DFT (r2SCAN) predicts that orthorhombic hafnium iridium vanadium oxide (HfIr₂VO₈) [C222] has an atomic volume of 12 Å3/atom.
DFT (PBEsol) predicts that triclinic SrCaMg₄Al₄N₈ [P1] (+1.5% biaxial strain in the (001) plane) has an atomic volume of 12 Å3/atom.
r²SCAN+rVV10 gives cubic TiIr intermetallic [Pm3̄m] (at 12 GPa) an atomic volume of 14 Å3/atom. Experiment gives TiIr (P4/mmm) at ambient pressure a volume of 15.21 Å³/atom (diffraction).
DFT (PBEsol) gives monoclinic titanium hafnium molybdenum carbide (Ti₂HfMoC₄) [C2/m] an atomic volume of 10 Å3/atom.